Calculated properties

Si5P6O25 (R-3), +1.2% biaxial strain parallel to (0001); PET-OMat-S (machine-learned potential); volume per atom: 12.6 Å^3/atom
Sr4AuInN2 (Amm2), uniaxial [100] strain of +2.4%; SevenNet-l3i5 (machine-learned potential); volume per atom: 25.7 Å^3/atom
zinc-blende GaP; PBE; volume per atom: 21.3 Å^3/atom; vs experimental value: volume 20.24 Å³/atom (diffraction)
Ce2SbO2 (I4/mmm); SevenNet-0 (machine-learned potential); volume per atom: 20.4 Å^3/atom; vs experimental value: volume 22.05 Å³/atom (diffraction)
ordered Na0.5Li0.5TaO3 (Fm-3m); MACE-MPA-0+D3(BJ) (machine-learned potential); volume per atom: 12.4 Å^3/atom
SrPd2As2 (I4/mmm); PET-OMAD-S (machine-learned potential); volume per atom: 19.5 Å^3/atom
ordered Mo0.25W0.75S2 (R3m), -2.25% biaxial strain parallel to (0001); PBE+D3(BJ); volume per atom: 16.7 Å^3/atom
D023 ZrAl3; PBEsol; volume per atom: 17.1 Å^3/atom; vs experimental value: volume 17.34 Å³/atom (diffraction)